Calculated properties

PET-OMat-S (machine-learned potential) run on PtNiGeSi [Pmn21] finished: formation energy = -0.44 eV per atom
PBE run on Hf4SeS3Te4, sheet (remark: doubtful) finished: work function φ = 4.57 eV
PBEsol run on PdIn2(010) slab [I4/mmm, tetragonal], 3.7 Å film finished: DOS within ~0.2 eV of EF = 0.508 states/eV per atom
PBEsol run on MoSSe, neutral selenium-on-sulfur antisite defect (Se_S) in a sheet, 36-atom cell (remark: doubtful) finished: EA = 3.78 eV
PBEsol run on Mg3Sc [Pm-3m], (111) surface, 5.2 Å film finished: surface energy γ = 0.92 J/m^2
PBEsol run on ordered IrIn1.25Ga0.75 [P-43m, cubic] finished: DOS within ~0.4 eV of EF = 0.441 states/eV per atom
PBEsol run on tetrataenite (NiFe), (110) facet, 5.2 Å film finished: DOS within ~0.2 eV of EF = 1.036 states/eV per atom, max. atomic spin moment ms = 2.941 μ_B
PBEsol0 run on Al3GaO6 [Cm], Cd substituting for Al (site 3 of 3), 1 in 12 finished: computed widest band gap in the vicinity of the Fermi level = 4.219 eV, computed HOMO-LUMO gap = 1.620 eV, net spin magnetisation per cell = 1 μ_B, max. atomic spin moment ms = 0.513 μ_B; vs experiment: Al3GaO6 (alloy, R-3c): band gap 7.88 eV (film, XPS energy-loss onset)
PBEsol run on MnZrO3 [R3c, rhombohedral] (remark: not the ground state) finished: formation energy = -2.66 eV per atom
HSE06+D3(BJ) run on GeAsSe [Pnna, orthorhombic] finished: computed direct band gap = 2.095 eV
PBE+D3(BJ) run on BiInSb2Te6 [Cm, monoclinic] finished: average interlayer spacing = 9.918 Å
PET-OMat-S+D3(BJ) (machine-learned potential) run on TiSnPtSe6 [Cm, monoclinic], freestanding sheet, 1 layer finished: energy of cleavage = 0.47 J/m^2
PBEsol run on full-Heusler MnCo2Sb(110) slab, 8.4 Å film finished: mean NN distance = 2.476 Å, film thickness t from the outermost nuclear positions = 6.713 Å, shortest interatomic distance d_min = 2.389 Å
r²SCAN run on TaW2MoN4 [P-3m1, trigonal] finished: DOS within ~0.4 eV of EF = 0.409 states/eV per atom
HSE03 run on Al3PAs2(11-20) slab [P3m1, trigonal], 7.9 Å film finished: computed direct band gap = 1.890 eV
vdW-DF-cx run on rock-salt RbCl [Fm-3m], (001) surface, 13.1 Å film finished: IP = 5.82 eV